Simulation summary

SrPtP in P-6m2 by DFT (PBEsol) (remark: without LO-TO splitting) → highest Γ-point phonon frequency 317 cm-1
A15 V3Au in Pm-3n, +2.4% biaxial strain in the (001) plane by DFT (PBEsol) → volume per atom 14.4 A^3/atom; vs experiment: unstrained V3Au (Pm-3m): volume 15.57 Å³/atom (diffraction)
InGeTe in R-3m by LAK (remark: doubtful: it includes the strain energy of another functional's geometry) → ΔEf -0.28 eV/atom
strontium magnesium arsenide SrMg₂As₂ in I4/mmm by PBEsol+D3(BJ) → B0 51 GPa